Calculated properties

Task: estimate the r2SCAN result for Zr₄NiSi (I422) (remark: metallic, and in good metals electrons carry most of the heat).
Answer: Wiedemann–Franz estimate of κe at room temperature 7.4 W m⁻¹ K⁻¹, B/G 3.61, longitudinal elastic wave velocity (vl) 5.04 km s⁻¹, transverse wave speed cT 2.27 km s⁻¹, Debye-averaged speed of sound 2.55 km s⁻¹, Debye characteristic temperature 285 K and minimum lattice thermal conductivity 0.75 W m⁻¹ K⁻¹

Task: estimate the r2SCAN+rVV10 result for NiSb₂Se₄ (C2/m).
Answer: magnetic moment 0.0 μB per atom

Q: What does r2SCAN give for La₆FeAl₂ (P6̄2m)?
A: The Vzz at the Fe nucleus is -6.23 ×10²¹ V/m², the asymmetry parameter η of the Fe EFG tensor is 0.10, the Vzz at the Al nucleus is 0.36 ×10²¹ V/m², the asymmetry parameter η of the Al EFG tensor is 0.08, the magnitude of the Al quadrupole coupling constant is 1.28 MHz and the highest NQR transition frequency for Al is 0.384 MHz.

Q: What does r2SCAN give for SrIrPdSi₂ (I4̄m2)?
A: The reflectivity at 450 nm is 35 %, the reflectivity at 550 nm is 46 %, the reflectivity at 633 nm is 56 % and the reflectivity at 650 nm is 57 %.

Q: What does r2SCAN give for Rb₂Ti(PO₄)₂ (P3̄)?
A: The Vzz at the Rb nucleus is -1.49 ×10²¹ V/m², the asymmetry parameter η of the Rb EFG tensor is 0.00, the magnitude of the Rb quadrupole coupling constant is 4.79 MHz, the highest NQR transition frequency for Rb is 2.40 MHz, the Vzz at the Ti nucleus is 1.07 ×10²¹ V/m² and the asymmetry parameter η of the Ti EFG tensor is 0.00.

Task: estimate the r2SCAN result for Cs₃Rb₂KF₆ (C2/m).
Answer: magnitude of the K quadrupole coupling constant 1.10 MHz and highest NQR transition frequency for K 0.552 MHz

Q: What does r2SCAN give for Sr₆Sn₂Ge (P6̄2m)?
A: The avg. Bader charge (Sr) is 1.27 e, the avg. Bader charge (Sn) is -2.51 e and the avg. Bader charge (Ge) is -2.57 e.

Task: estimate the r2SCAN+U result for Cs₂MnSn₃O₈ (R3m).
Answer: average Bader volume of Cs 35.6 Å³, average Bader volume of Mn 10.7 Å³, average Bader volume of Sn 10.5 Å³ and average Bader volume of O 15.9 Å³

Task: estimate the r2SCAN result for Ba₂Pd₃Cu (R3̄m).
Answer: lightness in the CIE L*a*b* color space 74, CIELAB a* 2, b* (CIELAB color) 1 and C* value in CIELAB color space 2

Q: What does r2SCAN give for NbMo2Fe9 (R-3m)?
A: The formation enthalpy is 0.2 eV/atom.

Q: What does r2SCAN give for Li₂CuUS₄ (P2/m)?
A: The electronic density of states N(EF) with SO coupling is 0.33 per eV per atom.

Task: estimate the r2SCAN+U result for Zn2NiAsO6 (C2/c).
Answer: incompressibility 175 GPa

Task: estimate the r2SCAN result for Mg5RhAg4 (P4/mmm).
Answer: density of states at the Fermi level 0.30 per eV per atom

Q: What does r2SCAN give for LiPbUS4 (Imma)?
A: The formation enthalpy is -1.3 eV/atom.

Q: What does r2SCAN give for La4Fe (Fdd2)?
A: The site-resolved magnetic moment (Fe) is -0.12 μ_B.

Task: estimate the r2SCAN+U result for Sr₄CoRe₂O₁₂ (R3̄m).
Answer: ab-plane hole mass 4.2 m_e

Task: estimate the r2SCAN+U+rVV10 result for CsMgMn₂I₈ (R3̄).
Answer: Cs 5p orbital occupancy per atom 6.0, mean energy of the filled cesium 5p states measured from the Fermi level -7.62 eV, Mn 3d orbital occupancy per atom 5.3, mean energy of the filled manganese 3d states measured from the Fermi level -3.77 eV, I 5p orbital occupancy per atom 5.5 and mean energy of the filled iodine 5p states measured from the Fermi level -1.61 eV

Task: estimate the r2SCAN+rVV10 result for CaAg₂SiSe₄ (I222).
Answer: hole effective mass along [001] 0.24 m_e, hole effective mass along the a axis 0.26 m_e and hole effective mass along the b axis 0.95 m_e

Task: estimate the r2SCAN result for La₄Ni₃Rh (Pmm2).
Answer: formation enthalpy -0.4 eV/atom

Q: What does r2SCAN give for Hf₃RuIr₂ (Cmmm)?
A: The avg. Bader charge (Hf) is 1.70 e, the avg. Bader charge (Ru) is -1.38 e and the avg. Bader charge (Ir) is -1.86 e.

Q: What does r2SCAN+rVV10 give for C₅H₄BrNO₃ (Pna2₁)?
A: The theoretical direct band gap is 2.53 eV.

Q: What does r2SCAN give for the 193Ir Mössbauer spectrum of La3Ir2Pd2Ge4 (Immm)?
A: The isomeric shift of iridium referred to Ir metal is -0.45 mm/s.

In the lab, HgCr2Se4 (Fd-3m) shows a bulk modulus of 77.7 GPa (powder, high-pressure equation of state).
Task: estimate the r2SCAN result for spinel HgCr₂Se₄.
Answer: elastic shear modulus 27.2 GPa, elastic modulus (E) 72.4 GPa, Poisson's ratio 0.33, crystal density 6.49 g/cm3, bulk modulus B 72.3 GPa and universal anisotropy index A^U 0.68

Q: What does r2SCAN give for Y₂TiMnSi₂ (P4̄m2)?
A: The ε2^inter(3 eV) is 12 and the ε2^inter(5 eV) is 7.3.

Q: What does r2SCAN give for Ba₂CuGa (P2₁/m)?
A: The Re(ε) at 633 nm is 0.56 and the ε″(633 nm) is 16.

Task: estimate the r2SCAN+rVV10 result for RbBiSe₂ (R3̄m).
Answer: theoretical Eg 1.4 eV

Task: estimate the r2SCAN+rVV10 result for K₂Pr₄O₂Cl₉ (P2₁/m).
Answer: avg. Bader charge (K) 0.87 e, avg. Bader charge (Pr) 2.04 e, avg. Bader charge (O) -1.39 e and avg. Bader charge (Cl) -0.79 e

Task: estimate the r2SCAN result for Y₂Pt₄Ga₃Si (P4̄m2).
Answer: lightness in the CIE L*a*b* color space 77, CIELAB a* 6, b* (CIELAB color) 7 and C* value in CIELAB color space 9

Q: What does r2SCAN+U give for KMnPuBr₆ (P3̄1c)?
A: The closest Mn–Br contact distance is 2.72 angstrom, the closest Pu–Br contact distance is 2.89 angstrom and the closest K–Br contact distance is 3.30 angstrom.

Q: What does r2SCAN+rVV10 give for Sr₂PdAuSb₂ (P6̄m2)?
A: The Re(ε) at 633 nm is 7.2 and the ε″(633 nm) is 12.

Q: What does r2SCAN give for Ca₃Al₂Sn₃ (Pnma)?
A: The formation enthalpy is -0.6 eV/atom.

Task: estimate the r2SCAN result for Hf₂Cu₂Zn (P4/mbm).
Answer: Re(ε) at 633 nm -2.1 and ε″(633 nm) 21